crystal	space group	system	method	result	observed
Li$_{2}$TaOsSe$_{6}$	R3, #146	-	DFT (PBEsol)	density of states at the Fermi energy 0.720 states/eV per atom	-
orthorhombic MgGeN$_{2}$	-	(100) in-plane biaxial strain of +3%	DFT-LDA	unit cell dimension a 5.339 Å; b-axis lattice constant 6.759 Å; length of lattice vector c 5.287 Å; density 4.350 g/cc; ⟨d$_{NN}$⟩ 1.918 Å; d$_{min}$(N–first shell) 1.863 Å	MgGeN2 (wurtzite-derived orthorhombic, Pna21): a = 5.494, b = 6.611, c = 5.166 Å (powder, on the paper's own axes); unstrained MgGeN2 (Pna21): density = 4.41 g/cm³ (X-ray density, X-ray powder diffraction)
cinnabar-type HgTe	-	(0001) in-plane biaxial strain of -2%	DFT (PBE)	lattice strain Δd/d$_{0}$ of the (0001) planes 0.994 %	-
Pt$_{2}$Pd$_{2}$GeSi$_{3}$	Pm, #6	at a pressure of 15 GPa	r2SCAN meta-GGA	d$_{max}$ from Pt to its first coordination shell 2.907 Å; ΔV/V$_{0}$ -7.162 %	-
Cd$_{6}$Se$_{5}$Te	Cm, #8	(100) in-plane biaxial strain of +0.8%	bond-order (force field)	strain-induced change in total energy 0.835 meV atom⁻¹; ⟨σ$_{∥}$⟩ (tension positive) 0.578 GPa	-
AuI	F$\bar{4}$3m, #216	-	r2SCAN meta-GGA	volume per atom 33.6 Å³/atom	AuI (P42/ncm): volume = 32.48 Å³/atom (diffraction)
TaWCo$_{6}$	P4/mmm, #123	lattice parameters set to TaWRu$_{6}$ values	DFT-LDA	net magnetization 0.32 μB per atom	-
TaNbP$_{2}$	Pmm2, #25	(001) in-plane biaxial strain of -3%	DFT (PBEsol)	d$_{max}$ from P to its first coordination shell 2.500 Å; lattice strain Δd/d$_{0}$ of the (001) planes 3.125 %	-